Computed values

Crystal & Symmetry & Case & Functional & Remark & Result & lab value \\
\hline
Hf3TiSe5Te3 & P3m1 & at 2 GPa & LAK & - & electronic density of states near the Fermi level (within about 0.4 eV) 0.258 states/eV per atom & - \\
Zr$_{4}$GaGeC$_{2}$ & P$\bar{6}$m2 & - & DFT-PBEsol & - & bulk modulus B$_{0}$ 146 GPa & - \\
Ga2B4As3Sb3 & P3m1 & +2% biaxial strain in the (0001) plane, other dimensions held & DFT-PBEsol & without LO-TO splitting & ω$_{max}$(Γ) 631 cm-1 & - \\
Cu$_{6}$SnGe & P$\bar{6}$m2 & - & DFT (LDA) & - & heat of formation 0.00 eV/atom & - \\
K$_{2}$NaIBr$_{2}$ & Immm & - & PET-OMat-S (machine-learned potential) & - & bulk modulus B$_{0}$ 13 GPa & - \\
OsGa & Pm$\bar{3}$m & - & MS-PBEl & - & V/N 13.7 A^3/atom & - \\
CaSrZnN$_{2}$ & I4mm & - & DFT-r2SCAN & - & V/N 17.7 A^3/atom & - \\
HgZn$_{4}$Te$_{5}$ & R3m & +1.5% uniaxial strain along [1-100] & r2SCAN+D4 & - & V/N 29.7 A^3/atom & - \\
GaAl2P3 & P3m1 & at 0.5 GPa & GFN1-xTB (tight binding) & - & V/N 21.6 A^3/atom & - \\
ZrNiZnAl & P$\bar{3}$m1 & - & DFT-r2SCAN & - & electronic density of states near the Fermi level (within about 0.2 eV) 0.451 states/eV per atom & - \\
CoSb3 & Im-3 & at 1 GPa & DFT (LDA) & - & V/N 22.2 A^3/atom & CoSb3 (Im-3) at ambient pressure: volume 23.69 Å³/atom (diffraction) \\
PtAl$_{6}$Ge$_{2}$ & P$\bar{6}$2m & - & OFR2 & - & electronic density of states near the Fermi level (within about 0.2 eV) 0.279 states/eV per atom & - \\